Calculated properties

DFT-PBEsol predicts that VCr2 in Cmcm has an atomic volume of 12 Å³/atom.
DFT-HSE06 gives Mg2CdTe3 in Cc, #9 an atomic volume of 34 Å³/atom.
HSE06+D3 gives Bi2Sb4Se9 in P-1 an atomic volume of 28 Å³/atom.
MACE-MPA-0 (machine-learned potential) gives CsTlF2 in C2/m, #12 an atomic volume of 27 Å³/atom.
BEEF-vdW predicts that MoNi6Zn in P4/mmm, #123 has an atomic volume of 12 Å³/atom.
rigid-ion Morse (force field) gives pyrochlore-type Sc2Si2O7 an atomic volume of 10 Å³/atom. In the lab, Sc2Si2O7 (C2/m) shows a volume of 11.47 Å³/atom (diffraction).
r2SCAN+D3(BJ) predicts that SrCaSCl2 in P2/m, #10 has an atomic volume of 28 Å³/atom.
rigid-ion Morse (force field) gives BaSrO2 in P-6m2, #187 an atomic volume of 19 Å³/atom.
DFT-HSE06 predicts that PtAg4 in I4/m, #87 has an atomic volume of 17 Å³/atom.
DFT-PBEsol predicts that HoIn3 in Pm-3m, #221 has an atomic volume of 24 Å³/atom. As measured, HoIn3 (Pm-3m) has a volume of 23.91 Å³/atom (diffraction).
DFT-PBEsol gives Ir6Te3S in R3 an atomic volume of 19 Å³/atom.
DFT-HSE06 gives Cu2HgGeS3Se in Cm, #8 an atomic volume of 21 Å³/atom.
DFT-PBEsol predicts that Sr4CrFeO6 in C2/m, #12 (remark: not the ground state) has an atomic volume of 14 Å³/atom.
MACE-MPA-0+D3(BJ) (machine-learned potential) gives MgZn4Cd3S2Se2Te4 in P1, #1 an atomic volume of 27 Å³/atom.
MACE-MPA-0 (machine-learned potential) gives BaSrIrBiO6 in P1, #1 an atomic volume of 15 Å³/atom.
DFT-r2SCAN gives Li6SnSi2F18 in P3, #143 an atomic volume of 10 Å³/atom.
BEEF-vdW gives AlGaS2Te in Cm, #8 an atomic volume of 26 Å³/atom.
DFT-r2SCAN predicts that Mg5SeS3Te in Cm, #8 has an atomic volume of 20 Å³/atom.
SevenNet-l3i5 (machine-learned potential) gives Y2Ni2Sn in P4/mbm, #127 an atomic volume of 20 Å³/atom.
SevenNet-l3i5 (machine-learned potential) predicts that TaCoNiAl in F-43m, #216 has an atomic volume of 13 Å³/atom.
r2SCAN+D3(BJ) gives Sn2Se3 in P-3m1, #164 an atomic volume of 26 Å³/atom.
DFT-r2SCAN gives GaAl3N3P in Pm, #6 an atomic volume of 13 Å³/atom.
DFT-r2SCAN predicts that SnSe in I4/mmm, #139 has an atomic volume of 30 Å³/atom. In experiments on SnSe (Fm-3m), the volume is 27.27 Å³/atom (diffraction).
SevenNet-l3i5 (machine-learned potential) predicts that Ga2Al6P6BiSb in Cm, #8 has an atomic volume of 23 Å³/atom.
DFT-r2SCAN predicts that V3InO6 in R3, #146 has an atomic volume of 11 Å³/atom.
MEAM (force field) predicts that FeCo3Ni3 in P63/m has an atomic volume of 11 Å³/atom.
PET-OMat-S (machine-learned potential) predicts that Fe4Co5 in I4/mmm, #139 has an atomic volume of 11 Å³/atom.
DFT-PBEsol gives ThZn4 in I4/mmm an atomic volume of 18 Å³/atom. Measurements on it find a volume of 18.91 Å³/atom (diffraction).
MEAM (force field) gives V3Ni2 in I4/mmm, #139 an atomic volume of 13 Å³/atom.
DFT-PBEsol predicts that NiCo2Ge2 in P-6m2, #187 (remark: not the ground state) has an atomic volume of 13 Å³/atom.
DFT-HSE06 gives CsZnAs in P4/nmm an atomic volume of 30 Å³/atom.
DFT-PBEsol gives Sr5AgO6 in C2/m, #12 an atomic volume of 16 Å³/atom.